Calculated properties

Pb2BiO2(AsO4) [Cmc21] by DFT-r2SCAN → net magnetization 0.00 μB/atom
Mn1 O3 P1 Sm3 Te1 [P4/nmm] by DFT-r2SCAN (remark: 4f moments left out) → net magnetization 0.00 μB/atom
Co1 Cr1 Fe1 Si1 [F-43m] by DFT-r2SCAN → net magnetization 0.75 μB/atom [experimental value: Co1 Cr1 Fe1 Si1 (alloy, Fm-3m): saturation moment per atom 0.705 μB (saturation magnetization)]
Bi1 Na1 Pt1 [P2_13] by DFT-r2SCAN → net magnetization 0.00 μB/atom
MgSiAsP [I212121] by r²SCAN+rVV10 → net magnetization 0.00 μB/atom
Hg3SCl2 [P-1] by r²SCAN+rVV10 → net magnetization 0.00 μB/atom
Cl4 Hf1 Li1 Zr3 [R-3m] by r²SCAN+D4 → net magnetization 0.00 μB/atom
K2 O4 Os1 [I4/mmm] by DFT-PBE → net magnetization 0.16 μB/atom
CsNaAuP [Cmcm] by DFT-PBE → net magnetization 0.00 μB/atom
CaMo6Se2S6 [R-3] by DFT-r2SCAN (remark: the magnetic order is undecided) → net magnetization 0.09 μB/atom
Cr2 F1 O3 [Pmc2_1] by r²SCAN+U → net magnetization 0.83 μB/atom
Cl4 Co1 Mg1 [P2/m] by r²SCAN+U → net magnetization 0.00 μB/atom
Fe1 Rh2 Ti1 [Fm-3m] by DFT-r2SCAN → net magnetization 1.08 μB/atom
Cu3 Ru1 Ti6 [P4/mmm] by r²SCAN+rVV10 → net magnetization 0.00 μB/atom
CoFe3O6 [R3] by r²SCAN+U → net magnetization 0.50 μB/atom
Na3 Nb1 Se4 [Cmc2_1] by DFT-PBE → net magnetization 0.00 μB/atom
zinc-blende MgSe by HSE06+D3 → net magnetization 0.00 μB/atom
Mo3 S3 Tl1 [P6_3/m] by r²SCAN+rVV10 → net magnetization 0.00 μB/atom
Ba2TmNbO6 [Fm-3m] by DFT-PBE (remark: 4f moments left out) → net magnetization 0.00 μB/atom
Ba2 Ca3 Gd2 Te8 [P2] by r²SCAN+rVV10 → net magnetization 0.00 μB/atom
Ge1 O2 [I-43m] by DFT-r2SCAN → net magnetization 0.00 μB/atom
Rh2 Sc7 Y1 [Pc] by DFT-PBE → net magnetization 0.00 μB/atom
As1 Pa1 Te1 [P4/nmm] by DFT-r2SCAN → net magnetization 0.00 μB/atom
Be2 Mn1 Pd1 [Fm-3m] by DFT-r2SCAN → net magnetization 0.87 μB/atom